LuNi2B2C (I4/mmm): theory against experiment

### Resistivity at 300 K
| source | value | notes |
|---|---|---|
| the Boltzmann equation for a metal (on r²SCAN's electron-phonon coupling, with PBEsol's spin-orbit correction) | 44.34 μΩ cm | calculated |
| DFT-r2SCAN | 41 μΩ cm | calculated |
| DFT-PBEsol | 39.12 μΩ cm | calculated |
| experiment | 47 μΩ cm | single crystal, 300 K |
| experiment | 36 μΩ cm | single crystal, 300 K, dc transport |

### Electron-phonon coupling
| source | value | notes |
|---|---|---|
| linear response in r²SCAN | 1.15 | calculated |
| DFT-PBEsol | 0.908 | calculated |
| linear response in PBEsol | 0.82 | calculated |
| DFT-r2SCAN | 1.15 | calculated |
| experiment | 1.14 | single crystal, by McMillan's formula, from Tc and the Debye temperature |

### C44
| source | value | notes |
|---|---|---|
| rVV10 | 53.9 GPa | calculated |
| LAK | 62.8 GPa | calculated |
| vdW-DF3-opt2 | 57.3 GPa | calculated |
| PBE0 | 67.4 GPa | calculated |
| r²SCAN+rVV10 | 62.4 GPa | calculated |
| BEEF-vdW | 53.2 GPa | calculated |
| PBE+D3 | 58.6 GPa | calculated |
| PET-OMAD-S (machine-learned potential) | 56.58 GPa | calculated |
| DFT-PBEsol | 59 GPa | calculated |
| DFT-HSE06 | 65.1 GPa | calculated |
| DFT-PBE | 56.3 GPa | calculated |
| DFT (LDA) | 61.7 GPa | calculated |
| HSE06+D3 | 69.2 GPa | calculated |
| DFT-r2SCAN | 61.8 GPa | calculated |
| experiment | 59.7 GPa | 77 K, ultrasonic phase method |

### C66
| source | value | notes |
|---|---|---|
| DFT-PBE | 140 GPa | calculated |
| DFT (LDA) | 164 GPa | calculated |
| DFT-r2SCAN | 155 GPa | calculated |
| vdW-DF2 | 112 GPa | calculated |
| PBE0 | 130 GPa | calculated |
| BLYP | 117 GPa | calculated |
| RPBE | 131 GPa | calculated |
| r²SCAN+D3 | 162 GPa | calculated |
| revPBE+D3 | 161 GPa | calculated |
| vdW-DF-cx | 151 GPa | calculated |
| optB88-vdW | 139 GPa | calculated |
| r²SCAN+rVV10 | 160 GPa | calculated |
| DFT-HSE06 | 135 GPa | calculated |
| DFT-PBEsol | 155 GPa | calculated |
| experiment | 157.1 GPa | 77 K, ultrasonic phase method |